Calculated properties

r2SCAN+rVV10 run on tetragonal TiCuSiP (No. 129), keeping the ZrCuSiP lattice finished: D(E) averaged from about 0.2 eV below to about 0.2 eV above EF = 0.244 states/eV per atom
PBEsol run on tetragonal Ca4GeSe5 (No. 79) finished: ΔEf = -1.67 eV/atom
PET-OMAD-S (machine-learned potential) run on CrVO4-type GaPO4 finished: cell volume per atom = 10.4 Å³/atom; vs lab value: GaPO4 (P3121): volume = 12.74 Å³/atom (293 K, diffraction)
MACE-MPA-0 (machine-learned potential) run on PtNiGe2Si2 (R-3m) finished: cell volume per atom = 16.3 Å³/atom
HSE06 run on PdIn (Pm-3m), +2.25% uniaxial strain along [111], other dimensions held finished: frequency of the lowest Γ-point optical mode (negative values denote imaginary frequencies) = 117.2 cm-1
HSE06 run on triclinic RbCdYBr5Cl (No. 1) finished: ΔEf = -1.82 eV/atom
PBEsol run on monoclinic Ca6Al2C (No. 12) (remark: without LO-TO splitting) finished: highest Γ-point phonon frequency = 431 cm-1
r²SCAN run on InGaBi2O8 (P-1) (remark: without LO-TO splitting) finished: highest Γ-point phonon frequency = 691 cm-1